Calculated properties

Measurements on TaSi2 (P6422) find a volume of 14.47 Å³/atom (diffraction). With GGA-PBEsol, we obtain for C40 tantalum disilicide in P6422 an atomic volume of 14.3 Å³/atom.
With LDA, we obtain for SnIn2S in I-42d an atomic volume of 29.5 Å³/atom.
With HSE06, we obtain for GaAl3As2PSb in Pm an atomic volume of 23.8 Å³/atom.
With HSEsol, we obtain for Ru4CoNi5 in P2/m (remark: doubtful) an atomic volume of 12.0 Å³/atom.
Calculations on SrBaSi in Pnma with r²SCAN yield an atomic volume of 36.2 Å³/atom.
With rev-vdW-DF2, we obtain for SnSi7 in I-42m (under biaxial strain of -1% in the (001) plane) an atomic volume of 21.6 Å³/atom.
With r2SCAN+D3(BJ)+SOC, we obtain for VTi3C2P2 in P3m1 an atomic volume of 12.0 Å³/atom.
With TM, we obtain for Sr5TeSe4 in I4/mmm (under 1 GPa pressure) an atomic volume of 31.0 Å³/atom.
In the lab, AuCrS2 (R3m) shows a volume of 18.78 Å³/atom (diffraction). Calculations on AuCrS2 in R-3m with PET-OMat-S (machine-learned potential) yield an atomic volume of 19.4 Å³/atom.
Experiment gives unstrained Mg (P63/mmc) a volume of 23.24 Å³/atom (diffraction). Calculations on hcp elemental magnesium (-1.2% strain applied along the [11-20] axis) with GGA-PBEsol yield an atomic volume of 22.4 Å³/atom.
With AM05, we obtain for Zn2MgBeS4 in P-42m an atomic volume of 18.7 Å³/atom.
As measured, SiSe2 (Ibam) has a volume of 28.25 Å³/atom (diffraction). With vdW-DF3-opt1, we obtain for SiSe2 (silicon(IV) selenide) in P42/mnm an atomic volume of 21.1 Å³/atom.